DFT results

As measured, Si (Fd-3m) has a highest zone-centre phonon of 520 cm⁻¹ (Raman scattering). Si was studied in DFT (r2SCAN) (remark: without LO-TO splitting), where its highest phonon wavenumber at q = 0 (without LO–TO splitting) equals 519 1/cm.

InGaAl2O6 [R3] was studied in MACE-MPA-0 (machine-learned potential) (remark: without LO-TO splitting), where its highest phonon wavenumber at q = 0 (without LO–TO splitting) equals 670 1/cm.

Al4As3Sb [Pmm2] was studied in LAK (remark: without LO-TO splitting), where its highest phonon wavenumber at q = 0 (without LO–TO splitting) equals 380 1/cm.

NbZrN2 [P4/mmm] (on the lattice of HfZrN2) was studied in PET-OMAD-S (machine-learned potential) (remark: without LO-TO splitting), where its highest phonon wavenumber at q = 0 (without LO–TO splitting) equals 476 1/cm.

Within MACE-MPA-0 (machine-learned potential), Sr2HfRuO6 [I4/m] (remark: without LO-TO splitting) is found to have a highest phonon wavenumber at q = 0 (without LO–TO splitting) of 730 1/cm.

BaSrTi2S6 [P-6m2] was studied in SevenNet-l3i5 (machine-learned potential) (remark: without LO-TO splitting), where its highest phonon wavenumber at q = 0 (without LO–TO splitting) equals 389 1/cm.

Within PET-OMat-S (machine-learned potential), AgAl3 [P4/mmm] (remark: without LO-TO splitting) is found to have a highest phonon wavenumber at q = 0 (without LO–TO splitting) of 294 1/cm.

A sheet of W2TeSe3 was studied in DFT (PBE) (remark: without LO-TO splitting), where its highest phonon wavenumber at q = 0 (without LO–TO splitting) equals 287 1/cm.

PbGe [F-43m] was studied in DFT (r2SCAN) (remark: without LO-TO splitting), where its highest phonon wavenumber at q = 0 (without LO–TO splitting) equals 186 1/cm.

Within MACE-MPA-0 (machine-learned potential), Li2SbNbO6 [R-3] (+1.5% uniaxial strain along [0001], other dimensions held) (remark: without LO-TO splitting) is found to have a highest phonon wavenumber at q = 0 (without LO–TO splitting) of 788 1/cm.

Within MACE-MPA-0 (machine-learned potential), a 2D sheet of HfSe2 (+2.4% uniaxial strain in its plane, at right angles to a shortest lattice vector) (remark: without LO-TO splitting) is found to have a highest phonon wavenumber at q = 0 (without LO–TO splitting) of 204 1/cm.

Within DFT (r2SCAN), NaCuSe [P4/nmm] (+2% uniaxial strain along [110]) (remark: without LO-TO splitting) is found to have a highest phonon wavenumber at q = 0 (without LO–TO splitting) of 195 1/cm.

In experiments on unstrained AlB2 (hexagonal AlB2-type, P6/mmm), the highest zone-centre phonon is 980 cm⁻¹ (Raman scattering). AlB2 [P6/mmm] (+2.25% biaxial strain in the (10-10) plane) was studied in DFT (PBEsol) (remark: without LO-TO splitting), where its highest phonon wavenumber at q = 0 (without LO–TO splitting) equals 975 1/cm.

Sr2SiCO6 [R32] (+1% biaxial strain in the (0001) plane) was studied in PET-OMat-S (machine-learned potential) (remark: without LO-TO splitting), where its highest phonon wavenumber at q = 0 (without LO–TO splitting) equals 1342 1/cm.

When HfO2 (P21/c) is measured, the highest zone-centre phonon is 773 cm⁻¹ (Raman scattering). Within SevenNet-0+D3(BJ) (machine-learned potential), anatase HfO2 [I41/amd] (remark: without LO-TO splitting) is found to have a highest phonon wavenumber at q = 0 (without LO–TO splitting) of 616 1/cm.

AgCuAl3 [P3m1] was studied in PET-OMat-S (machine-learned potential) (remark: without LO-TO splitting), where its highest phonon wavenumber at q = 0 (without LO–TO splitting) equals 321 1/cm.